formula & symmetry & system & functional & remark & result & lab value \\
\hline
(110)-oriented MnIrB$_{4}$ surface & Pmm2, #25 & t$_{film}$ = 4.8 Å & PBE & doubtful & calculated VBM–CBM gap 0.00 eV & - \\
2H beta-gallium selenide & - & 2D form, 2-layer & LDA & - & calculated lowest direct bandgap 1.376 eV & bulk GaSe (P63/mmc): smallest direct gap 1.97 eV (powder, diffuse reflectance) \\
TaW$_{2}$N$_{3}$ & P$\bar{6}$m2, #187 & substitutional O on the N site (site 3 of 4), with 16.7% oxygen & PBE & - & electronic DOS in a window of about ±0.4 eV centered on the Fermi energy 0.366 states/eV per atom & - \\
CuAl$_{7}$ & P2/m, #10 & substitutional Sn on the Al site (site 2 of 5), 1/28 substitution & PBE+D3(BJ) & - & electronic DOS in a window of about ±0.4 eV centered on the Fermi energy 0.397 states/eV per atom & - \\
rubidium auride & Pm$\bar{3}$m, #221 & substitutional Cd on the Au site, 1/16 substitution & PBE & doubtful & energy of substitution 0.41 eV & - \\
Hf$_{4}$AlN$_{3}$ & P6$_{3}$/mmc, #194 & substitutional C on the N site (site 1 of 2), with 16.7% carbon & SCAN & - & electronic DOS in a window of about ±0.4 eV centered on the Fermi energy 0.229 states/eV per atom & - \\
FeNiCu & P3m1, #156 & - & PBEsol & - & electronic DOS in a window of about ±0.2 eV centered on the Fermi energy 0.741 states/eV per atom; avg. Fermi velocity v$_{F}$ 3.628 10⁵ m/s; near-E$_{F}$ spin polarization -42.55 %; largest atomic spin magnetic moment 2.406 μB & - \\
YSc2Al3N6 & C2/m & - & PBEsol & - & unit cell dimension a 5.283 angstrom; lattice parameter b 9.429 angstrom; cell parameter along the c axis 5.261 angstrom & - \\